- Pd2Ag3 in C2/m: PBEsol calculated band-gap energy 0.0 eV
- Cu2ZrP2 in P-3m1: PET-OMAD-S (machine-learned potential) elastic stiffness coefficient c44 26.66 GPa, Hill-averaged Poisson ratio 0.345, longitudinal acoustic velocity (polycrystalline average) 5.547 km s⁻¹, shear sound speed (polycrystalline) 2.701 km s⁻¹, Debye temperature from elastic constants 366.2 K
- Sr2Ni2Si5Ge in Amm2, at 4 GPa: PBEsol (remark: without LO-TO splitting) highest optical phonon frequency at Γ 382 1/cm
- hcp Rh, at 8 GPa: LDA atomic volume 13 A^3/atom [experiment: Rh (Fm-3m) at ambient pressure: volume = 13.75 Å³/atom (diffraction)]